YNiC2 (Amm2) was studied in vdW-DF2, where its lattice constant a equals 3.692 Å, its lattice constant b equals 4.575 Å and its lattice constant c equals 6.188 Å. When it is measured, a = 3.572, b = 4.507, c = 6.032 Å (single crystal, 320 K, single-crystal X-ray diffraction, on the paper's own axes).
Within OFR2, Heusler Ni2NbGa (Fm-3m) is found to have a lattice constant a of 5.923 Å. As measured, it has a = 5.956 Å (experimental value quoted from Waki et al.).
Ba6SbB3S12 (P21/c) (geometry optimized at the r²SCAN+rVV10 level) was studied in HSE06 with spin-orbit coupling, where its calculated least direct gap equals 3.37 eV.
monazite-type SrSeO4 (single point on the r2SCAN geometry) was studied in G0W0 from r²SCAN, where its calculated band gap equals 7.40 eV.
CsSbSe2 (P21/c) was studied in r²SCAN, where its calculated band gap equals 1.56 eV.
Within PBE+D3, cubic GaV4Se8 is found to have a volume of 19.6 Å³ per atom. As measured, GaV4Se8 (F-43m) has a volume of 20.02 Å³/atom (diffraction).
Within RPBE, BN (F-43m) is found to have a TO phonon at Γ of 1012 cm⁻¹. As measured, it has a zone-centre TO phonon of 130.9 meV, or 1056 cm⁻¹ (zincblende).
Within r²SCAN, Mg7Si4O14(OH)2 (C2) is found to have a formation energy of -2.85 eV per atom.